DFT results

Ti2ZnGe3 (Amm2) by DFT-PBEsol -> average volume per atom 15 Å^3/atom
Ca2PtGe2 (calcium platinum germanide) (No. 12) by optB88-vdW -> density of states within about 0.4 eV of the Fermi energy 0.428 states/eV per atom
Pb4SSe2Te (P4/mmm), (110) surface, 15.4 Å film by optPBE-vdW (remark: doubtful: it includes the strain energy of another functional's geometry) -> surface energy 0.2 J/m²
LiH3Se2O6 (P1), neutral Se interstitial, 72-atom cell by DFT-HSE06 -> calculated max. energy gap near E_F 4.307 eV, calculated E_LUMO − E_HOMO 4.307 eV; vs experiment: undoped LiH3Se2O6 (Pc): optical gap = 4.9 eV (single crystal, 298 K, approximate value, optical absorption edge)
A15 Nb3Au by optB88-vdW -> calculated band gap 0.0 eV; vs experiment: band gap = 0 eV (a metal, no gap)
Sc5SiSe4 (No. 87), (1 0 0) facet, 12.8 Å film by HSEsol -> calculated band gap 0.0 eV
alpha-PbO2-type tin dioxide, (1 1 0) facet, 3.7 Å film by BEEF-vdW -> calculated band gap 1.9 eV; vs experiment: SnO2 (Pbcn): band gap = 3.74 eV (film, optical transmission)
intermetallic Fe5Pt4Pd (No. 10), (1 1 0) facet, 4.6 Å film by DFT-HSE06 -> electron work function 4.9 eV